type-a KCuF3: calculated and measured properties

Volume. Calculations give 14.22 Å³/atom with PBE and 13.84 Å³/atom with HSE06. Experiment gives 13.48 Å³/atom (diffraction) and 13.49 Å³/atom (diffraction).